Simulation summary

crystal	space group	system	expt.	functional	remark	result
AlGaO3	R-3	(0001) facet, film 17.7 angstroms in thickness	AlGaO3 (alloy, R-3c): band gap 6.45 eV (film, XPS energy-loss onset)	BLYP	-	calculated minimum direct band gap 3.896 eV
NaSbSeTe	R3m	(11-20) surface, 4.2 Å film	-	PBEsol	-	mean nearest-neighbour distance 2.687 Å; film thickness (nucleus to nucleus) 2.099 Å; shortest interatomic distance d_min 2.563 Å
InGa3Se3S	P3m1	As substituting for Se (site 1 of 3), 1 in 12	-	r2SCAN+D4	-	energy of substitution 1.60 eV
ordered In0.5Al0.5N	R3m	carbon substituting for nitrogen (C_{N}) (next to 1 Al and 3 In), substituted fraction x = 1/14	-	PBEsol	doubtful: the moment doesn't fit the electron count, so bands are partly filled on this k-mesh	net spin magnetisation per cell 0.798 μB; largest local spin magnetic moment μ_spin 0.171 μB
CdI2-type SnSe2	-	-	smallest direct gap 1.62 eV (CdI2 type, single crystal, 300 K, forbidden direct transitions, optical absorption edge)	HSEsol	-	calculated minimum direct band gap 1.467 eV
MoSi3C4	P3m1	-	-	r2SCAN	-	lattice parameter a 3.098 Å; c 10.59 Å
ordered Ge1.5Si1.5N4	Imm2	boron substituting for silicon (B_{Si}) (4-fold site), substituted fraction x = 1/6	-	PBE+D3(BJ)	-	calculated largest gap near E_F 2.154 eV; calculated electronic gap between occupied and empty levels 0.000 eV
V2MgO6	C2/m	-	formation enthalpy -2202 kJ/mol (298 K)	PBEsol	-	ΔH_f -2.51 eV/atom
ordered Sc0.5Al0.5N	Cm	-	-	PBEsol	-	ΔH_f -1.63 eV/atom
cubic BAs	F-43m	(110) surface, 20.4 Å film	-	PET-MAD-S 1.6 (machine-learned potential)	-	surface energy 1.60 J/m2
MnLaAs	P4/nmm	-	-	PBE	-	N(E) within ~0.2 eV of E_F 0.669 states/eV per atom; spin polarisation in the vicinity of the Fermi level -57.41 %; largest local spin magnetic moment μ_spin 1.635 μB
ordered In0.5Ga0.5As	P3m1	neutral arsenic-site vacancy (V_{As}) (next to 4 In), 32-site supercell	-	LDA	doubtful	net spin magnetisation per cell 0.146 μB; largest local spin magnetic moment μ_spin 0.030 μB
MgSnO2	P21/m	antimony substituting for tin (Sb_{Sn}), substituted fraction x = 1/8	-	PBEsol	-	lattice parameter a 4.947 Å; cell length b 3.467 Å; c 7.519 Å; ⟨d⟩ from the doped site to its 4 NNs 2.099 Å; relative change in volume per atom -1.744 %
ordered Sn0.5Si0.5O2	P21	nitrogen substituting for oxygen (N_{O}) (site 3 of 8), substituted fraction x = 1/16	-	PBE+D3	doubtful	calculated largest gap near E_F 1.161 eV
hexagonal close-packed Re	-	(11-20) facet, film 4.1 angstroms in thickness	work function 5.08 eV (single crystal, (11-20) face, clean surface, field emission)	r2SCAN	-	workfunction 4.44 eV
SrB4S7	Pmn21	lanthanum substituting for strontium (La_{Sr}), substituted fraction x = 1/4	-	PET-OMat-S (machine-learned potential)	-	energy of substitution -0.28 eV
SnRb2F6	P-3m1	(10-10) facet, film 16.1 angstroms in thickness	-	PBE	-	mean nearest-neighbour distance 2.223 Å; film thickness (nucleus to nucleus) 14.13 Å; shortest interatomic distance d_min 1.993 Å
sinoite (Si2N2O)	-	(010) facet, film 8.3 angstroms in thickness	-	PBE	-	electron affinity χ 3.55 eV
ScInN2	I41/amd	(001) surface, 9.1 Å film	-	WC	doubtful: it includes the strain energy of another functional's geometry	surface energy 1.08 J/m2
In4SiGe3O14	R-3m	Ga substituting for Ge, 1 in 6	-	PBE	-	net spin magnetisation per cell 0.999 μB; largest local spin magnetic moment μ_spin 0.070 μB
Sr2Pb2Bi3Cl3	Cm	-	-	PBE	-	average volume per atom 35.0 Å³/atom
SnPbTe2	R-3m	(11-20) facet, film 4.6 angstroms in thickness	-	SevenNet-l3i5 (machine-learned potential)	-	surface energy 0.15 J/m2
Fe7Co	Im-3m	Ni substituting for Co, 1 in 4	-	PBE	-	energy of substitution 0.18 eV
MoWTa	-	(100)-oriented slab, with a thickness of about 8 Å, orientation given in the ordered crystal's own axes	-	WC	-	workfunction 4.14 eV